{"compound": "Co21Ge2B6", "space_group": "Fm-3m", "method": "r2SCAN", "heat of formation [eV atom⁻¹]": -0.1}
{"compound": "monoclinic Cd2Sb2O7 (cadmium pyroantimonate)", "space_group": "No. 12", "method": "HSE06", "heat of formation [eV atom⁻¹]": -1.2}
{"compound": "orthorhombic Pd4InSi", "space_group": "No. 62", "method": "r2SCAN", "heat of formation [eV atom⁻¹]": -0.6}
{"compound": "tetragonal FeNi7", "space_group": "No. 123", "method": "r2SCAN", "heat of formation [eV atom⁻¹]": -0.1}
{"compound": "tetragonal AGS", "method": "HSE06+D3", "heat of formation [eV atom⁻¹]": -0.6, "measured": "formation enthalpy -302.8 kJ/mol (298 K, EMF)"}
{"compound": "alpha-V3S", "method": "r2SCAN", "heat of formation [eV atom⁻¹]": -0.6}
{"compound": "hieratite (potassium silicofluoride)", "method": "r2SCAN", "heat of formation [eV atom⁻¹]": -3.4, "measured": "formation enthalpy -2956 kJ/mol (298 K)"}
{"compound": "NaGaSn2N4", "space_group": "I-42m", "method": "r2SCAN", "heat of formation [eV atom⁻¹]": -0.1}
{"compound": "Mg2Cd2Te3Se", "space_group": "Cmm2", "method": "r²SCAN+rVV10", "heat of formation [eV atom⁻¹]": -0.8}
{"compound": "monoclinic CaGeTe2", "space_group": "No. 6", "method": "r2SCAN", "heat of formation [eV atom⁻¹]": -0.9}
{"compound": "trigonal GeSb4Po7", "space_group": "No. 164", "method": "r²SCAN+rVV10", "heat of formation [eV atom⁻¹]": 0.0}
{"compound": "BaSrMo2O6", "space_group": "Fm-3m", "method": "r2SCAN", "heat of formation [eV atom⁻¹]": -2.6}
{"compound": "wurtz-stannite Ag2CdGeS4", "method": "r²SCAN+rVV10", "heat of formation [eV atom⁻¹]": -0.4}
{"compound": "triclinic Tl2CN2 (thallium cyanamide)", "space_group": "No. 2", "method": "HSE06+D3", "heat of formation [eV atom⁻¹]": 0.2}
{"compound": "Y2CuSe", "space_group": "Cmcm", "method": "r2SCAN", "heat of formation [eV atom⁻¹]": -1.1}
{"compound": "triclinic Fe9Ga7O24", "space_group": "No. 1", "method": "r2SCAN", "heat of formation [eV atom⁻¹]": -1.8}
{"compound": "Li2Cr2O7", "space_group": "C2/c", "method": "r2SCAN", "heat of formation [eV atom⁻¹]": -2.0}
{"compound": "Heusler Ni2MnSn", "method": "r2SCAN", "heat of formation [eV atom⁻¹]": -0.2, "measured": "formation enthalpy -119 kJ/mol (give or take 0.03, by high-temperature direct reaction calorimetry)"}
{"compound": "monoclinic LiCdCl3", "space_group": "No. 12", "method": "r2SCAN", "heat of formation [eV atom⁻¹]": -1.6}
{"compound": "LaAuSn2", "space_group": "P4/nmm", "method": "r2SCAN", "heat of formation [eV atom⁻¹]": -0.6}
{"compound": "monoclinic Ca2NiOsO6", "space_group": "No. 14", "method": "r²SCANh", "heat of formation [eV atom⁻¹]": -2.1}
{"compound": "tetragonal ordered Mg0.5Zn0.5SiP2", "space_group": "No. 82", "method": "LAK", "heat of formation [eV atom⁻¹]": -0.5}
{"compound": "monoclinic Na2ZnSn3", "space_group": "No. 8", "method": "r2SCAN", "heat of formation [eV atom⁻¹]": -0.2}
{"compound": "Cu5O2(AsO4)2", "space_group": "P-1", "method": "r²SCAN+U", "heat of formation [eV atom⁻¹]": -1.1}
{"compound": "orthorhombic Cs2SnBi2", "space_group": "No. 72", "method": "r²SCAN+rVV10", "heat of formation [eV atom⁻¹]": -0.4}
{"compound": "triclinic BaBS3", "space_group": "No. 1", "method": "r2SCAN", "heat of formation [eV atom⁻¹]": -1.3}
{"compound": "AgAu", "space_group": "R-3m", "method": "r2SCAN", "heat of formation [eV atom⁻¹]": -0.1, "measured": "Ag0.5Au0.5 (alloy, Fm-3m): formation enthalpy -0.95 kcal/mol, or -0.0412 eV/atom (solid solution)"}
{"compound": "orthorhombic TiGaGe", "space_group": "No. 63", "method": "r2SCAN", "heat of formation [eV atom⁻¹]": -0.5}
{"compound": "monoclinic CsCuCoF6", "space_group": "No. 15", "method": "r2SCAN", "heat of formation [eV atom⁻¹]": -2.3}
{"compound": "tetragonal Au2RhIn", "space_group": "No. 123", "method": "r2SCAN", "heat of formation [eV atom⁻¹]": -0.1}
{"compound": "triclinic CsS3Br2", "space_group": "No. 2", "method": "r²SCAN+rVV10", "heat of formation [eV atom⁻¹]": -0.6}
{"compound": "tetragonal MgAu7Al2", "space_group": "No. 139", "method": "r2SCAN", "heat of formation [eV atom⁻¹]": -0.4}